Q: What does r²SCAN give for Cd7S4Se3 [R3]?
A: The calculated widest gap near the Fermi level is 0.296 eV and the calculated gap between filled and empty levels is 0.296 eV.

Q: What does HSE06+D3(BJ) give for the point defect W_Ta in Ta2PdS6 [C2/m, No. 12] (1 out of 6)?
A: The substitution energy is 2.14 eV.

Q: What does PBEsol give for the (100) surface of Fe5Ir [Cmmm] (6.1 Å film)?
A: The density of states within about 0.2 eV of the Fermi level is 1.153 states/eV per atom, the spin polarisation near the Fermi level is -10.82 % and the largest spin moment on one atom is 2.730 μB.

Q: What does HSE06+D3(BJ) give for P substituting for Se (site 2 of 4) in In2GaSe2S [P3m1] (1 in 16)?
A: The calculated widest gap near the Fermi level is 0.981 eV, the calculated gap between filled and empty levels is 0.000 eV, the net spin moment of the cell is 1 μB and the largest spin moment on one atom is 0.236 μB.

Q: What does HSE06 give for the (10-10) Ti6N2O surface [P-31m, No. 162] (13.4 Å thick) (remark: doubtful: it includes the strain energy of another functional's geometry)?
A: The surface energy is 2.84 J/m2.

Q: What does HSE06 give for Sb substituting for Se (site 1 of 2) in BeCdSe2 [Pna21] (1 in 16)?
A: The substitution energy is 2.94 eV.

Q: What does HSE12 give for Ba5Ga2Al3Sn [P-6m2, No. 187]?
A: The density of states within about 0.4 eV of the Fermi level is 0.259 states/eV per atom, the shear modulus (Hill average) is 25.14 GPa, the Young's modulus (Hill average) is 60.42 GPa, the elastic constant C11 is 69.61 GPa, the elastic constant C12 is 16.05 GPa and the elastic constant C13 is 16.04 GPa.

Q: What does HSE06 give for the point defect Mg_Bi in AuBiOS [Cmme, No. 67] (1 out of 8)?
A: The density of states within about 0.4 eV of the Fermi level is 0.103 states/eV per atom.

Task: estimate the DD-r2SCANH result for Pb substituting for Al in AlSb [F-43m] (1 in 27) (remark: doubtful: the k-mesh, or the interpolation on it, may be too coarse).
Answer: calculated widest gap near the Fermi level 0.336 eV, net spin moment of the cell 1 μB and largest spin moment on one atom 0.088 μB
Measurements on undoped AlSb (F-43m) find a band gap of 1.65 eV (indirect).

Task: estimate the WC result for the (11-20) RbLaS2 surface [R-3m, No. 166] (4.3 Å thick).
Answer: calculated band gap 3.00 eV
In the lab, RbLaS2 (R-3m) shows an optical gap of 3.84 eV (at room temperature, from photoluminescence excitation spectra, on an Eu-doped single crystal).

Task: estimate the PBEsol result for the point defect Ga_Nb[0] in Nb2Zn3Ga [R-3m, No. 166] (relative to the pure elements, supercell of 24 atoms).
Answer: formation energy 1.73 eV

Task: estimate the optB88-vdW result for HfTi2Si2 [P4/mbm, No. 127].
Answer: density of states within about 0.4 eV of the Fermi level 0.720 states/eV per atom

Task: estimate the HSE06 result for the point defect Zr_Ba (site 1 of 2) in Ba2PtCu [R3m, No. 160] (1 out of 14).
Answer: density of states within about 0.4 eV of the Fermi level 0.601 states/eV per atom

Task: estimate the r²SCAN result for the point defect Sc_Ca (8-fold site) in Ca4NiO6 [R-3c, No. 167] (12.5% Sc doping).
Answer: net spin moment of the cell 1 μB and largest spin moment on one atom 0.836 μB

Task: estimate the v2-sregTM result for the point defect Ti_Sc in ScZrCoGe2 [C2/m, No. 12] (25% Ti doping).
Answer: density of states within about 0.4 eV of the Fermi level 0.621 states/eV per atom

Task: estimate the r²SCAN result for the point defect Sb_Si in PtGaSi [F-43m, No. 216] (1 out of 8).
Answer: substitution energy 0.42 eV

Task: estimate the r²SCAN result for Mn5Ni [P-62m, No. 189].
Answer: elastic constant C33 551.9 GPa, elastic constant C44 121.1 GPa, Poisson's ratio (Hill average) 0.337, longitudinal speed of sound in a polycrystal 7.095 km/s, transverse speed of sound in a polycrystal 3.514 km/s and elastic Debye temperature 538.9 K

Task: estimate the PBEsol result for K2PdH6 [Fm-3m, No. 225].
Answer: volume 14.6 Å³/atom

Q: What does r2SCAN+SOC give for the (110) AuAg8 surface [I4/mmm, No. 139] (18.2 Å thick) (remark: doubtful: it includes the strain energy of another functional's geometry)?
A: The surface energy is 1.04 J/m2.

Q: What does PBEsol give for CoPd3Ni4 [I4/mmm]?
A: The magnetic moment is 0.71 μB/atom.

Q: What does HSE06 give for the point defect As_Mg in bridgmanite (MgSiO3) [Pnma, No. 62] (1 out of 8)?
A: The lattice constant a is 4.956 Å, the lattice constant b is 6.885 Å, the lattice constant c is 4.854 Å, the mean distance from the doped site to its 8 nearest neighbours is 2.385 Å and the change in volume per atom is 2.444 %.

Q: What does HSE06 give for Zn2SSe [Pm]?
A: The calculated widest gap near the Fermi level is 2.758 eV and the calculated gap between filled and empty levels is 2.758 eV.

Q: What does r2SCAN-L give for the point defect Ge_Mn[0] in MnGeO3 [Cmcm, No. 63] (30-atom simulation cell) (remark: not the ground state)?
A: The net spin moment of the cell is 25 μB and the largest spin moment on one atom is 4.531 μB.

Q: What does r2SCAN+D3(BJ)-ATM give for a sheet of MgV2O2F8?
A: The ionization potential is 10.24 eV.

Q: What does r²SCAN give for the (001) NbCoAl surface [Pnma, No. 62] (10.9 Å thick)?
A: The work function is 4.04 eV.

Q: What does r2SCAN+SOC give for a neutral Rh vacancy in RhHg2 [P4/mmm] (24-atom cell)?
A: The density of states within about 0.4 eV of the Fermi level is 0.388 states/eV per atom.

Task: estimate the PBEsol result for the point defect Au_Rh in CrFe4Rh [F-43m, No. 216] (1 out of 4) (remark: doubtful).
Answer: lattice constant a 6.540 Å, mean distance from the doped site to its 16 nearest neighbours 2.765 Å and change in volume per atom 1.444 %

Task: estimate the LDA result for YAuGa6 [P4/mmm, No. 123].
Answer: density of states within about 0.4 eV of the Fermi level 0.266 states/eV per atom

Q: What does r²SCAN give for Mg5SbZn3S9 [P1, No. 1] (two dopants in close proximity)?
A: The interaction energy of the pair (negative for attraction) is -1.223 eV.

Task: estimate the r2SCAN+rVV10 result for Ca3RhGa3Ge2 [P-62m, No. 189].
Answer: volume 19.8 Å³/atom

Q: What does PBEsol give for the (010) surface of BaC2 [C2/c] (9.4 Å film)?
A: The surface energy is 0.67 J/m2.

Q: What does r²SCAN give for the point defect As_Si (next to 3 Si, 5 Ta and 2 V) in Ta4V2Si5 [C2/c, No. 15] (1 out of 20)?
A: The lattice constant a is 9.268 Å, the lattice constant b is 16.39 Å, the lattice constant c is 4.966 Å, the mean distance from the doped site to its 10 nearest neighbours is 2.683 Å and the change in volume per atom is 0.363 %.